MnCrO3 (P-1) / r2SCAN+U (remark: the magnetic order is undecided) / magnetic moment: 0.00 μ_B/atom
wurtzite boron nitride / DFT (r2SCAN) / calculated minimum vertical gap between the valence and conduction bands: 8.99 eV [measured: BN (hexagonal (layered), P63/mmc): smallest direct gap 6.42 eV (film, 300 K, photocurrent excitation spectroscopy)]